## trigonal ordered Hf0.25Zr0.25Ti0.5S2 (P3m1)
revTPSS results
hole mass (harmonic mean over directions): 0.715 m_e

## hexagonal RbCl (P63/mmc)
RPA@r²SCAN results
energy of formation: -2.22 eV per atom
measured: RbCl (Fm-3m): formation enthalpy = -435.4 kJ/mol (298 K)

## hexagonal ordered LaTe0.5S0.5 (P63/mmc)
HSE06 results
remark: without LO-TO splitting
top optical phonon: 275 cm⁻¹

## tetragonal La2ScAg (P4mm)
PBEsol results
lowest optical phonon at the zone centre (negative if imaginary): 59.79 cm⁻¹

## PdNi2Ga (P4/mmm), on the lattice of PdNi2Al
r²SCAN+rVV10 results
density of states within about 0.2 eV of the Fermi level: 0.599 states/eV per atom
mean Fermi velocity: 3.186 10⁵ m/s
spin polarisation near the Fermi level: -64.73 %
largest spin moment on one atom: 0.471 μB

## orthorhombic Cu2SiS2Te (Imm2), external pressure of 12 GPa
r²SCAN results
remark: doubtful
static permittivity: 10.5

## trigonal BaPtWO6 (P312)
PET-OMat-S (machine-learned potential) results
elastic constant C44: 30.57 GPa
Poisson's ratio (Hill average): 0.331
longitudinal speed of sound in a polycrystal: 4.319 km/s
transverse speed of sound in a polycrystal: 2.171 km/s
elastic Debye temperature: 287.5 K

## tetragonal VPdGa2 (P4/mmm)
PET-OMat-S (machine-learned potential) results
lowest optical phonon at the zone centre (negative if imaginary): 85.43 cm⁻¹

## tetragonal ordered ZrSi0.5Ge0.5O4 (I-4m2), +2% biaxial strain parallel to (110)
SevenNet-l3i5 (machine-learned potential) results
energy relative to the unstrained cell: 8.184 meV/atom
mean in-plane stress, positive in tension: 5.539 GPa

## orthorhombic GaTaO4 (Cmmm), ε_[100] = +3%, uniaxial
DD-r²SCANH results
calculated band gap: 3.98 eV
measured: unstrained GaTaO4 (P2/c): band gap = 4.61 eV (powder, diffuse reflectance)

## rhombohedral BaCN2 (R-3m), -0.5% biaxial strain parallel to (0001)
HSE06 results
calculated band gap: 4.08 eV

## orthorhombic NiSi2 (Pnnm)
r²SCAN results
energy of formation: -0.16 eV per atom
measured: NiSi2 (Fm-3m): formation enthalpy = -94.2 kJ/mol (298 K)

## CuAu-type CuInTe2
r²SCAN results
lattice constant a: 4.414 Å
lattice constant c: 6.229 Å
density: 5.931 g/cm³
mean distance to the nearest neighbour: 2.648 Å
measured: CuInTe2 (chalcopyrite, I-42d): density = 6.1 g/cm³

## orthorhombic Sc3Sb2Se (Immm), ε_[100] = -1.2%, uniaxial
HSE06 results
volume: 23.4 Å³ per atom

## orthorhombic AuBiOSe (Cmme)
SCAN results
remark: doubtful: it includes the strain energy of another functional's geometry
energy of formation: -0.63 eV per atom

## orthorhombic TlGa3O4Cl4 (Fmm2)
r²SCAN+D4 results
mean electron mass: 0.38 electron masses

## tetragonal TaRu5Si4 (P4/mmm), +1.5% biaxial strain parallel to (110)
HSE06 results
density of states within about 0.2 eV of the Fermi level: 0.286 states/eV per atom
mean in-plane stress, positive in tension: 4.665 GPa

## orthorhombic La4NiAl3 (Pmm2)
WC results
remark: doubtful: it includes the strain energy of another functional's geometry
energy of formation: -0.27 eV per atom

## rhombohedral Na4BaAs2 (R-3m)
PBEsol results
hole mass (harmonic mean over directions): 0.615 m_e
shear modulus (Hill average): 17.62 GPa
Young's modulus (Hill average): 43.70 GPa
elastic constant C11: 59.65 GPa
elastic constant C12: 19.48 GPa

## orthorhombic ordered Cd0.5Zn0.5Se0.5Te0.5 (Pmm2), +1% biaxial strain parallel to (001)
Hartree-Fock results
calculated band gap: 7.33 eV

## La4Mg3Ga (R-3m)
HSE06 results
remark: without LO-TO splitting
top optical phonon: 204 cm⁻¹

## monoclinic Hg3Ga3SbAs2Te3 (Cm)
HSE06 results
density of states within about 0.4 eV of the Fermi level: 0.047 states/eV per atom

## triclinic SnPbGe2Si8 (P1)
AM05 results
calculated band gap: 0.16 eV

## cubic MgY3C (Pm-3m), ε_[110] = +2%, uniaxial
SevenNet-0 (machine-learned potential) results
energy relative to the unstrained cell: 2.111 meV/atom
uniaxial stress, positive in tension: 1.378 GPa

## monoclinic WF5 (C2/c), +1.2% biaxial strain parallel to (001)
r²SCAN+rVV10 results
lattice constant a: 9.464 Å
lattice constant b: 4.984 Å
lattice constant c: 7.552 Å
density: 5.734 g/cm³
mean distance to the nearest neighbour: 1.879 Å
shortest distance from W to its first shell of neighbours: 1.858 Å

## orthorhombic LaAg2Pt3 (Cmmm), fixed LaRh2Pt3 cell
HSEsol results
density of states within about 0.2 eV of the Fermi level: 0.339 states/eV per atom

## Al3P2As (I-4m2), +2% biaxial strain in the (001) plane
PBEsol results
volume: 21.6 Å³ per atom

## cubic YPdCd4 (F-43m), fixed YPdAu4 cell
PBEsol results
density of states within about 0.2 eV of the Fermi level: 0.671 states/eV per atom
Drude plasma energy (mean over directions): 3.546 eV
resistivity times mean free path, ρλ (mean over directions): 15.63 10⁻¹⁶ Ω m²

## Ba2Rh2Zn (R-3m), -2.4% biaxial strain in the (0001) plane, other dimensions held
r²SCAN results
remark: without LO-TO splitting
top optical phonon: 240 cm⁻¹

## tetragonal BeCdSi2Bi4 (I-4)
PET-OMat-S (machine-learned potential) results
lowest optical phonon at the zone centre (negative if imaginary): 33.32 cm⁻¹

## trigonal NbMoS3Se (P3m1)
LDA (VWN) results
calculated band gap: 0.00 eV

## tetragonal MnRe3Ga4Si4 (I4mm), uniaxial [110] strain of +3%, laterally clamped
PBEsol results
energy relative to the unstrained cell: 13.00 meV/atom
uniaxial stress, positive in tension: 10.31 GPa